Simulation summary

According to HLE16, Ag2RbFrTe2 [P-3m1] has a calculated band gap of 1.7 eV.
At the DFT-HSE06 level, fluorite ceric oxide shows a calculated band gap of 3.6 eV. Measurements on it find a band gap of 3.2 eV (bulk).
According to DFT-PBEsol, PbAuAs [P3m1] has a calculated band gap of 0.0 eV.
According to r2SCANh, ZnCd4SeTe4 [R3m] has a calculated band gap of 1.4 eV.
At the HSE06+D3(BJ) level, Sb2SeTe2 [C2/m] (remark: doubtful: the gap is so narrow that the bands may be crossed or inverted) shows a calculated band gap of 0.1 eV. When Sb2SeTe2 (alloy, R-3m) is measured, the band gap is 0.38 eV (4.2 K, infrared transmission).
At the DD-r2SCANH level, HgYCsBr6 [P312] (under 1 GPa) shows a calculated band gap of 4.5 eV.
According to DFT-HSE06, Pd2Ti2GeSi [R3m] has a calculated band gap of 1.0 eV.
According to DFT-r2SCAN, LuSbCl6 [C2] has a calculated band gap of 3.9 eV.
According to HSE06+D3(BJ), GaAlMg3Se6 [R3m] has a calculated band gap of 0.6 eV.
According to HISS, PtSr4 [P2/m] (fixed Ba4Pt cell) has a calculated band gap of 0.0 eV.
According to DFT-r2SCAN, Ag3CuNa2Cl6 [C2] (biaxially strained by -3.6% in the (100) plane, cell otherwise fixed) has a calculated band gap of 1.3 eV.
At the DSH level, ZnCdAt4 [P2221] (2 + 2 superlattice) shows a calculated band gap of 3.3 eV.
At the HSE06+D3(BJ) level, HfSSe [P3m1] shows a calculated band gap of 0.9 eV.
According to DFT-r2SCAN, GaB4P4Sb [I-4] has a calculated band gap of 1.2 eV.
At the DFT-r2SCAN level, Sn2AgYS4 [P2/m] shows a calculated band gap of 0.8 eV.
At the DFT-HSE06 level, TiOs2Si [Fm-3m] (remark: doubtful) shows a calculated band gap of 0.7 eV.
At the DFT-HSE06 level, WMoRh2 [Cmmm] shows a calculated band gap of 0.0 eV.
At the DFT-HSE06 level, GaSi5 [P-3m1] shows a calculated band gap of 0.0 eV.
At the PBE0 level, 3R-molybdenum(IV) telluride shows a calculated band gap of 1.9 eV. When MoTe2 (2H, P63/mmc) is measured, the band gap is 0.88 eV (300 K, infrared measurement at ambient conditions).
At the DFT-HSE06 level, Ti4ZrRh [P4/mmm] shows a calculated band gap of 0.0 eV.
At the DFT-HSE06 level, InRu3Ta2 [P4/mmm] shows a calculated band gap of 0.0 eV.
At the DFT-PBEsol level, PbPdF6 [R-3] (biaxially strained by -2% in the (0001) plane) shows a calculated band gap of 1.6 eV.
According to DFT-HSE06, FeMnZrP2 [F222] has a calculated band gap of 0.0 eV.
At the DFT-HSE06 level, wolframite-type InVO4 [P2/c] (-1.5% biaxial strain in the (100) plane) shows a calculated band gap of 3.1 eV.
According to r2SCAN0, LiBSe2 [I-42d] has a calculated band gap of 3.7 eV.
According to DFT-HSE06, Zn3BeSTe3 [R3m] has a calculated band gap of 1.6 eV.
According to DFT-HSE06, ZrHf3O8 [P2/m] has a calculated band gap of 5.5 eV.
At the rev-vdW-DF2 level, ZnAuNi2 [C2/m] shows a calculated band gap of 0.0 eV.
According to DFT-HSE06, ZnAgCuSiSe4 [I-4] has a calculated band gap of 1.4 eV.
At the DFT-HSE06 level, Mg3NSb [Pm-3m] (under 15 GPa) shows a calculated band gap of 1.5 eV. Experiment gives Mg3NSb (Pm-3m) a smallest direct gap of 1.3 eV (film, 295 K, optical absorption onset).
According to DFT-HSE06, Ga2CoSe4 [I-42m] has a calculated band gap of 2.3 eV.
According to GLLB-SC, chalcopyrite BeGeAs2 has a calculated band gap of 1.1 eV.